| Formula | Space group | System | experiment | Method | Cell volume per atom [Å³/atom] |
|---|---|---|---|---|---|
| CdZrBi$_2$ | R$\bar{3}$m | - | - | PET-OMat-S (machine-learned potential) | 29 |
| MnS | Cmc2$_1$ | uniaxial strain ε = -2.25% along [100] | unstrained MnS (F-43m): volume 21.95 Å³/atom (diffraction) | PBE | 21 |
| Fe$_4$Co | Fmmm | uniaxial strain ε = -1.5% along [100] | - | MEAM (force field) | 12 |
| MgZn2O3 | P-3m1 | +4.5% biaxial strain in the (0001) plane | - | PBE+D3(BJ) | 10 |
| AlGe$_2$TaO$_6$ | Fm$\bar{3}$m | 8 GPa | - | PBE | 11 |
| PbSnSe2 | R-3m | at 4 GPa | - | PET-OMat-S (machine-learned potential) | 27 |
| RbNaF$_2$ | R$\bar{3}$m | - | - | PBE+D4 | 18 |
| Cd$_2$FeClBr$_5$ | P3m1 | (0001)-plane biaxial strain: -1.5% | - | rVV10 | 27 |
| TiO2-II | Pbcn | -2% biaxial strain in the (100) plane | unstrained TiO2 (P42/mnm): volume 10.39 Å³/atom (300 K, diffraction) | LDA | 10 |
| B2 CoFe | Pm-3m | -2% biaxial strain in the (001) plane | unstrained CoFe (Pm-3m): volume 11.66 Å³/atom (diffraction) | MACE-MPA-0 (machine-learned potential) | 11 |
| TeSO$_6$ | R$\bar{3}$ | 4.5 GPa | - | TPSS | 9 |
| monoclinic BaBiO$_3$ | C2/m | - | volume 16.42 Å³/atom (diffraction) | r²SCAN | 17 |
| AuAg2CuIn | R3m | - | - | PBEsol | 17 |
| CdSiAs$_2$ | P3m1 | 2 GPa | - | PET-MAD-S 1.6 (machine-learned potential) | 24 |
| Sn$_2$Se$_3$Te | P$\bar{3}$m1 | - | - | PBE+D3(BJ) | 27 |
| ScInGa$_2$Al$_2$N$_6$ | Cm | (100)-plane biaxial strain: -0.5% | - | MACE-MPA-0 (machine-learned potential) | 12 |
| PbF$_2$ | P4$_1$2$_1$2 | - | PbF2 (Fm-3m): volume 17.38 Å³/atom (diffraction) | PET-OMAD-S (machine-learned potential) | 18 |
| CoNiSi$_4$ | C2/m | - | - | GFN1-xTB (tight binding) | 14 |
| Hf$_2$TiO$_6$ | P$\bar{3}$m1 | - | - | PBE | 10 |
| Ag$_3$Cu$_2$AuSn$_2$ | R3m | - | - | MACE-MPA-0 (machine-learned potential) | 18 |
| CdZn$_4$S$_5$ | R3m | - | - | PBEsol | 20 |
| MnFe$_2$Si | R$\bar{3}$m | (11$\bar{2}$0)-plane biaxial strain: -3% | unstrained MnFe2Si (Fm-3m): volume 10.92 Å³/atom (diffraction) | CHGNet 0.3.0 (machine-learned potential) | 11 |
| B$_6$NP$_2$As$_3$ | P3m1 | - | - | MACE-MPA-0 (machine-learned potential) | 12 |
| Ba$_2$CaWO$_6$ | I4/m | - | volume 14.81 Å³/atom (diffraction) | PBEsol | 15 |
| CuZnO$_2$ | P3m1 | - | - | MACE-MPA-0 (machine-learned potential) | 12 |
| BaCaHf2O6 | I4mm | - | - | LDA | 14 |
| MgZnO$_2$ | P$\bar{4}$m2 | (001)-plane biaxial strain: +0.75% | - | r²SCAN | 12 |
| CaTiO$_3$ | Amm2 | - | CaTiO3 (Pnma): volume 11.17 Å³/atom (diffraction) | r²SCAN | 12 |
| SnSiC$_2$ | P$\bar{4}$m2 | uniaxial strain ε = -1.6% along [100] | - | PET-MAD-S 1.6 (machine-learned potential) | 13 |
| Pd | - | - | volume 14.71 Å³/atom (diffraction) | SevenNet-l3i5 (machine-learned potential) | 15 |
| SnSi$_3$Ge$_4$ | R3m | - | - | PBEsol | 24 |
| W3ReSe8 | #187 | at 6 GPa | - | PBE+D3(BJ) | 18 |